Calculated properties

formula	symmetry	system	theory	remark	result	measured
GeO	-	2D sheet	DFT-r2SCAN	doubtful	harmonic average of the effective mass of holes over crystal directions 1.528 m_e	-
rhombohedral AlBiO3	-	at 10 GPa	DFT-PBE	-	volume per atom 10.7 A^3/atom	-
hexagonal ScGaLu2S6	P-6m2	-	DFT (LDA)	-	computed VBM–CBM gap 0.61 eV	-
rhombohedral Al2BiScO6	R3	[1-100] axis strained by +1.6%, remaining dimensions unchanged	DFT-PBE	-	electron effective mass m* 0.65 m_e	-
orthorhombic Al2PAs	Ima2	-	DFT-r2SCAN	-	ρ 3.061 g cm⁻³; mean nearest-neighbour (NN) spacing 2.397 angstrom; a 7.887 angstrom; length of lattice vector b 7.888 angstrom; cell parameter along the c axis 11.15 angstrom	-
cubic NbLiO3	-	-	DFT-HSE06	-	computed VBM–CBM gap 2.92 eV	NbLiO3 (R3c): optical gap 3.8 eV (optical absorption)
w-AlN	-	-	DFT-PBE	without LO-TO splitting	highest phonon wavenumber at q = 0 (without LO–TO splitting) 706 cm⁻¹	AlN (F-43m): highest zone-centre phonon 646 cm⁻¹ (film, infrared spectroscopic ellipsometry)
InGa3N3Sb	P3m1	+1% biaxial strain in the (0001) plane	GFN1-xTB (tight binding)	-	volume per atom 15.8 A^3/atom	-
HP3-SiS2	-	-	DFT-HSE06	-	computed minimum direct band gap 3.989 eV	-
wurtzite GaN	P6_3mc	-	DFT-PBEsol	-	Debye temperature from elastic constants 615.1 K	Debye temperature 600 K (wurtzite)
4H-ZnS	-	-	PET-OMAD-S (machine-learned potential)	-	total energy with respect to the R3m structure (form 1) 0.70 meV per atom	-
B2 RhZr	-	-	PET-MAD-S 1.6 (machine-learned potential)	-	C11 137.4 GPa; C12 152.2 GPa; C44 27.43 GPa	-